Simulation summary

## SrFe2Ge2 in C2/m
r2SCAN meta-GGA results
largest atomic magnetic moment: 2.77 Bohr magnetons
magnetization: 0.00 T
absolute spin polarisation at the Fermi level: 0.00 %
magnetic energy difference ΔE = E_other − E_FM (lowest-energy other order): -56.3 meV per magnetic atom

## GaNi₆Si in P4/mmm, No. 123
r2SCAN meta-GGA results
largest atomic magnetic moment: 0.27 Bohr magnetons
magnetization: 0.17 T
absolute spin polarisation at the Fermi level: 74 %
magnetic energy difference ΔE = E_other − E_FM (lowest-energy other order): 13 meV per magnetic atom

## IrFeO₄ in I4₁md, No. 109
r2SCAN meta-GGA results
largest atomic magnetic moment: 3.63 Bohr magnetons
magnetization: 0.00 T
magnetic energy difference ΔE = E_other − E_FM (lowest-energy other order): -11 meV per magnetic atom

## CaHBr in P4/nmm
r2SCAN+rVV10 results
volume per atom: 19.3 Å^3/atom
experimental value: volume 19.62 Å³/atom (diffraction)

## Ni3VTe4 in P-43m
r2SCAN meta-GGA results
calculated density: 6.57 g cm⁻³
formation energy ΔE_cp relative to the most competing phases: 57 meV per atom
E_coh: 3.72 eV atom⁻¹
density of states at the Fermi level: 0.50 per eV per atom

## FeSr₂O₃Br in P4/nmm, No. 129
derived from the RPA on the spins' coupling (on r2SCAN+U's orbitals) results
E_FM − E_AFM for the lowest antiparallel configuration (RPA): 164 meV per magnetic atom

## SrAl2Sb2O7 in R-3, (10-11) surface
r2SCAN meta-GGA results
remark: perhaps lowered by a distortion
specific surface energy: 1.01 J m-2

## ZnCd₂Hg₂Te₅ in C2, No. 5
r2SCAN+rVV10 results
volume per atom: 33.2 Å^3/atom

## Zr5Rh in Cmcm, (010) surface
r2SCAN meta-GGA results
vacuum work function: 3.51 eV

## Na₆OTe₂ in Fm3̄m, No. 225
the RPA on formation and cohesion (on r2SCAN's orbitals) results
energy of formation from the elements within the RPA: -1.18 eV atom⁻¹
cohesive energy E_coh from ACFDT-RPA: 2.62 eV atom⁻¹

## Rb2Pb2O3 in I213, (100) surface
r2SCAN meta-GGA results
specific surface energy: 0.41 J m-2

## Sc₅Si₃ in P6₃/mcm, No. 193
r2SCAN meta-GGA results
calculated density: 3.27 g cm⁻³
formation energy ΔE_cp relative to the most competing phases: -89 meV per atom
E_coh: 5.07 eV atom⁻¹
density of states at the Fermi level: 0.60 per eV per atom
experimental value: density 3.299 g/cm³ (X-ray)